Calculated properties

* ScCa2IO6 in R3, #146: PBEsol static k value 69.6
* Cu2SiS2Te in Imm2, #44, at 12 GPa: PBEsol (remark: doubtful) static k value 12.3
* K2CsBr3 in Immm, #71, at 4 GPa: PBEsol static k value 4.7
* Sc2AgAsSe2 in I-4m2, #119, +3% uniaxial strain along [100]: r²SCAN static k value 10.2
* CaSr5O6 in C2/m, #12: PBEsol static k value 20.7
* Mg2CdZnTe4 in P-4m2, +1% biaxial strain in the (110) plane: PBEsol static k value 9.8
* RbCsGeBr4 in I4mm, #107, -1% biaxial strain in the (110) plane: PBEsol (remark: doubtful) static k value 28.2
* wurtzite beryllium monoxide in P63mc, #186, +1% uniaxial strain along [1-100]: r²SCAN static k value 7.0 [expt.: unstrained BeO (P63mc): static permittivity = 6.8 (99.5% BeO ceramic)]
* Mg3CdS4 in P-43m: PBEsol static k value 7.3
* YLa3O4F4 in I4mm, #107: PBEsol static k value 15.1
* V2ScYO8 in I-4, #82, -0.75% biaxial strain in the (001) plane: r²SCAN static k value 19.9
* Zn3CdSeTe3 in R3m, #160, at 2 GPa: r2SCAN+D3(BJ) static k value 9.8
* Zn5CdSTe3Se2 in Cm, #8: PBEsol (remark: doubtful) static k value 11.0
* 2H-copper aluminum dioxide, -1.2% biaxial strain in the (11-20) plane: r2SCAN+D3(BJ)-ATM static k value 8.9 [expt.: unstrained CuAlO2 (R-3m): static permittivity = 5.5 (single crystal, along c, polarized infrared reflectance)]
* RbNa2SbO4 in I-42m, +3% biaxial strain in the (001) plane: r2SCAN+D3(BJ) static k value 6.6
* Ba2HFI2 in P-4m2, #115, -0.8% uniaxial strain along [110]: r²SCAN static k value 9.2
* Ag2CdI4 (silver tetraiodocadmate) in I-42m, #121, +1.2% biaxial strain in the (100) plane: r²SCAN static k value 6.4
* HfRb2Br6 in I4/m, #87: PBEsol static k value 8.6
* ScSr2SbO6 in C2/m, #12: r²SCAN static k value 19.8 [expt.: ScSr2SbO6 (tetragonal): static permittivity = 12.5 (at 1 MHz)]
* Al3In2As3P2 in R3m, #160, +1% biaxial strain in the (0001) plane, other dimensions held: r²SCAN static k value 11.4
* CaTa2O6 (calcium metatantalate) in C2/m, #12: r2SCAN+D3(BJ)-ATM static k value 12.6 [expt.: CaTa2O6 (phase not stated): static permittivity = 21.2 (ceramic, microwave frequency)]
* CdZn2BeSe4 in P-42m, #111: PBEsol static k value 10.1
* CdRuBaH6 in Cm, #8: r²SCAN static k value 17.8
* ZrMo2O8 (zirconium(IV) molybdate) in Pmn21, #31, -2% uniaxial strain along [001]: r²SCAN static k value 11.6
* CaRb2Cl2I2 in I4/mmm, #139, +2% biaxial strain in the (001) plane, other dimensions held: r²SCAN static k value 8.0
* ZrCa6Se8 in Fm-3m, #225, at 2 GPa: PBEsol static k value 13.3
* Li9NTe3 in Pm-3m: PBEsol static k value 11.3
* C2Br4S2 in P21/c: r2SCAN+D3(BJ) static k value 4.3
* CdZn4S3Te2 in P1, #1: r²SCAN static k value 10.0
* ZnCdMgSe3 in P1, #1: r²SCAN static k value 8.6
* SnCdNa2S4 in I-4, #82: r²SCAN static k value 7.2
* YAlO3 (yttrium monoaluminate) in Pmc21, #26: PBEsol static k value 14.0 [expt.: YAlO3 (Pnma): static permittivity = 16 (300 K, at 10 GHz)]